With GGA-PBEsol, we obtain for a S(Cl) center in cesium plutonium chloride (Cs₂PuCl₆) [#164] (1 out of 18) a unit cell dimension a of 7.373 angstrom, a length of lattice vector c of 6.014 angstrom, an average distance from the dopant site to its nearest neighbor of 2.389 angstrom and a relative change in mean atomic volume of -0.413 %. With r²SCAN, we obtain for intermetallic MgAg₃ZnGa [#11] a unit cell dimension a of 7.722 angstrom, a b lattice parameter of 2.937 angstrom and a length of lattice vector c of 9.306 angstrom. With r²SCAN, we obtain for a Ga(In) center (4-fold site) in intermetallic SrPt₂In₂ [#2] (1 out of 12) a unit cell dimension a of 4.612 angstrom, a b lattice parameter of 4.867 angstrom, a length of lattice vector c of 10.35 angstrom, an average distance from the impurity site to the 4 nearest atoms of 2.575 angstrom and a relative change in mean atomic volume of -1.123 %. Calculations on Ag₂ZnSnSTe₃ [#1] with r²SCAN yield a unit cell dimension a of 8.723 angstrom, a b lattice parameter of 11.47 angstrom and a length of lattice vector c of 11.50 angstrom. Calculations on an In(Ga) center in intermetallic YCu₄Ga [#65] (1 out of 6) with r²SCAN yield a unit cell dimension a of 5.036 angstrom, a b lattice parameter of 8.786 angstrom, a length of lattice vector c of 4.124 angstrom, an average distance from the impurity site to the 8 nearest atoms of 2.617 angstrom and a relative change in mean atomic volume of 1.478 %. Calculations on As substituting for N in Ba4N2FBr [R-3m] (1 in 8) with r²SCAN yield a unit cell dimension a of 4.149 angstrom, a length of lattice vector c of 43.54 angstrom, an average distance from the impurity site to the 6 nearest atoms of 3.048 angstrom and a relative change in mean atomic volume of 4.007 %. Calculations on PdAuIn2 [Fm-3m] with r²SCAN yield a unit cell dimension a of 6.682 angstrom, a crystal density of 11.87 g/cm³, a ⟨d_NN⟩ of 2.893 angstrom and a minimum interatomic distance of 2.893 angstrom. With r²SCAN, we obtain for Ge substituting for Al (next to 10 Al and 3 Co) in Co2Al5 [P63/mmc] (1 in 20) a unit cell dimension a of 7.611 angstrom, a length of lattice vector c of 7.521 angstrom, an average distance from the impurity site to the 13 nearest atoms of 2.801 angstrom and a relative change in mean atomic volume of 0.205 %. Calculations on a W(Mo) center (site 2 of 3) in intermetallic Mo₅Ir₄Rh [#123] (20% W-doped) with r²SCAN yield a unit cell dimension a of 2.750 angstrom, a length of lattice vector c of 19.48 angstrom, an average distance from the impurity site to the 12 nearest atoms of 2.752 angstrom and a relative change in mean atomic volume of 0.200 %. Calculations on a Ge(Si) center in MgSnSi₂O₇ [#5] (1 out of 6) with r²SCAN yield a unit cell dimension a of 6.532 angstrom, a b lattice parameter of 8.376 angstrom, a length of lattice vector c of 4.701 angstrom, an average distance from the impurity site to the 4 nearest atoms of 1.760 angstrom and a relative change in mean atomic volume of 0.980 %. With r2SCAN+rVV10, we obtain for a Sb(Bi) center (site 2 of 2) in GeBi₄Te₇ [#164] (1 out of 12) a unit cell dimension a of 4.355 angstrom, a length of lattice vector c of 24.24 angstrom, an average distance from the impurity site to the 6 nearest atoms of 3.102 angstrom and a relative change in mean atomic volume of -0.369 %. With r²SCAN, we obtain for Cd substituting for Na in NaH3PNO3 [P63] (1 in 6) a unit cell dimension a of 5.793 angstrom, an average distance from the impurity site to the 6 nearest atoms of 2.576 angstrom and a relative change in mean atomic volume of 3.726 %. With r2SCAN+D3(BJ), we obtain for Cu₂As₂ClF₉ [#1] (middle pair) (remark: not the ground state) a unit cell dimension a of 7.015 angstrom, a b lattice parameter of 8.386 angstrom, a length of lattice vector c of 8.389 angstrom and a d_min(Cl–Cl) of 3.314 angstrom. With rVV10, we obtain for ordered TaW₀.₅Mo₀.₅Se₄ [#156] a unit cell dimension a of 3.426 angstrom and a length of lattice vector c of 26.15 angstrom. With GGA-PBEsol, we obtain for ScAgP2O7 [C2] a unit cell dimension a of 6.799 angstrom, a b lattice parameter of 8.500 angstrom and a length of lattice vector c of 4.674 angstrom. Calculations on ordered Cd₀.₂₅Hg₀.₂₅Zn₀.₅S [#111] with r²SCAN yield a unit cell dimension a of 5.598 angstrom and a length of lattice vector c of 5.735 angstrom. With HSE, we obtain for a Br(C) center in Al₄CO₄ [#36] (1 out of 6) a unit cell dimension a of 5.649 angstrom, a b lattice parameter of 8.734 angstrom, a length of lattice vector c of 9.384 angstrom, an average distance from the impurity site to the 4 nearest atoms of 2.632 angstrom and a relative change in mean atomic volume of 3.780 %. With r²SCAN, we obtain for ordered Ba₀.₅Ca₀.₅AuSb [#12] a unit cell dimension a of 8.171 angstrom, a b lattice parameter of 4.720 angstrom, a length of lattice vector c of 8.771 angstrom, a crystal density of 8.000 g/cm³, a ⟨d_NN⟩ of 2.967 angstrom and an average distance between Sb and its 3 nearest neighbours of 2.733 angstrom. With GGA-PBEsol, we obtain for a Gd(In) center in rock-salt InTe (1 out of 16) a unit cell dimension a of 6.187 angstrom, an average distance from the impurity site to the 6 nearest atoms of 3.069 angstrom and a relative change in mean atomic volume of 1.460 %. Calculations on a Ge(Si) center in Y₄SiAsS₂ [#10] (1 out of 4) with r²SCAN yield a unit cell dimension a of 6.973 angstrom, a b lattice parameter of 4.041 angstrom, a length of lattice vector c of 7.009 angstrom, an average distance from the impurity site to the 6 nearest atoms of 2.835 angstrom and a relative change in mean atomic volume of 0.104 %. With r²SCAN, we obtain for Ca substituting for Mg (site 1 of 5) in Mg5Zn3O8 [P3m1] (1 in 15) a unit cell dimension a of 3.493 angstrom, a length of lattice vector c of 17.13 angstrom, an average distance from the impurity site to the 5 nearest atoms of 2.223 angstrom and a relative change in mean atomic volume of 1.959 %. With r²SCAN, we obtain for a Ga(Si) center (5-fold site) in strontium palladium zinc silicide (Sr₂Pd₄ZnSi₃) [#115] (6.67% Ga-doped) a unit cell dimension a of 4.361 angstrom, a length of lattice vector c of 9.902 angstrom, an average distance from the impurity site to the 5 nearest atoms of 2.612 angstrom and a relative change in mean atomic volume of 0.470 %. Experiment gives Mg4P6N12S (I-43m) a = 8.286 Å (diffraction). With r²SCAN, we obtain for Mg4P6N12S [I-43m] a unit cell dimension a of 8.285 angstrom. With r²SCAN, we obtain for yttrium scandium antimonide (YScSb₂) [#166] a unit cell dimension a of 4.279 angstrom and a length of lattice vector c of 20.92 angstrom. Calculations on Cs₂NbCl₄I₂ [#139] with r²SCAN yield a unit cell dimension a of 7.870 angstrom, a length of lattice vector c of 10.43 angstrom, a crystal density of 3.880 g/cm³, a ⟨d_NN⟩ of 2.820 angstrom and a minimum interatomic distance of 2.417 angstrom. Calculations on a Zr(Sn) center in delta-AuSn [#194] (1 out of 16) with r²SCAN yield a unit cell dimension a of 4.349 angstrom, a length of lattice vector c of 5.605 angstrom, an average distance from the impurity site to the 6 nearest atoms of 2.836 angstrom and a relative change in mean atomic volume of -0.213 %. When NaOsO3 (Pnma) is measured, a = 5.384, b = 7.58, c = 5.328 Å (synchrotron powder XRD, on the paper's own axes). With r²SCAN, we obtain for orthorhombic perovskite NaOsO₃ a unit cell dimension a of 5.371 angstrom, a b lattice parameter of 7.537 angstrom, a length of lattice vector c of 5.307 angstrom, a crystal density of 8.077 g/cm³, a ⟨d_NN⟩ of 2.002 angstrom and a minimum interatomic distance of 1.931 angstrom. Calculations on zirconium tungsten carbide (Zr₃W₃C₅) [#8] with r²SCAN yield a unit cell dimension a of 5.525 angstrom, a b lattice parameter of 9.554 angstrom, a length of lattice vector c of 5.552 angstrom and an angle β between the conventional lattice vectors a and c of 109.6 degrees. Calculations on MgCd₂SeTe₂ [#5] with GGA-PBEsol yield a unit cell dimension a of 7.511 angstrom, a b lattice parameter of 4.453 angstrom and a length of lattice vector c of 10.12 angstrom. Calculations on a Lu(La) center (site 1 of 2) in ordered LaTa₀.₅Nb₀.₅O₄ [#3] (1 out of 4) with r²SCAN yield a unit cell dimension a of 5.245 angstrom, a b lattice parameter of 5.632 angstrom, a length of lattice vector c of 5.436 angstrom, an average distance from the impurity site to the 8 nearest atoms of 2.397 angstrom and a relative change in mean atomic volume of -3.475 %. With r²SCAN, we obtain for intermetallic Ba₃Ga₂ [#127] a unit cell dimension a of 8.710 angstrom and a length of lattice vector c of 5.223 angstrom. With HSE, we obtain for a Bi(Ge) center in CaB₂GeO₆ [#148] (1 out of 4) a unit cell dimension a of 4.767 angstrom, a length of lattice vector c of 16.10 angstrom, an average distance from the impurity site to the 6 nearest atoms of 2.183 angstrom and a relative change in mean atomic volume of 5.292 %.